DFT results

formula; space group; theory; result; lab value
PbAuHo; F4̄3m; vdW-DF3-opt2; average volume per atom 25.7 Å^3/atom; volume 25.27 Å³/atom (diffraction)
NaCr5S8; P2/m; r2SCAN; E_compound − E_competing phases 12 meV atom⁻¹; -